SrHfO3 (Pnma), neutral H interstitial, 40-atom cell, from the pure elements
functional: r²SCAN
defect formation energy: 3.30 eV

orthorhombic NbW3C4 (Imm2)
functional: PET-OMat-S (machine-learned potential)
lowest ω_opt(Γ) (< 0 if imaginary): 165.0 cm⁻¹

monoclinic AlGa3N2P2 (Pm)
functional: GGA-PBEsol
bulk modulus: 119 GPa

1T-iridium ditelluride
functional: GGA-PBE
volume: 25.1 Å³/atom
observed: IrTe2 (C2): volume = 23.77 Å³/atom (100 K, diffraction)